crystal; space group; functional; result; experimental value
magnesium tin nitride; Pna21; DD-RSH-CAM with spin-orbit coupling; theoretical band gap 2.76 eV; MgSnN2 (alloy, Fm-3m): band gap 2.3 eV
Be4SiN4; Pmma; PBE; formation energy -1.08 eV per atom; -
Ta6Si2B; Amm2; PBE; net magnetic moment 0.00 μB per atom; -
Ce-Rh-Al compound CeRh2Al5; Immm; PBE; volume 18.0 Å³ per atom; -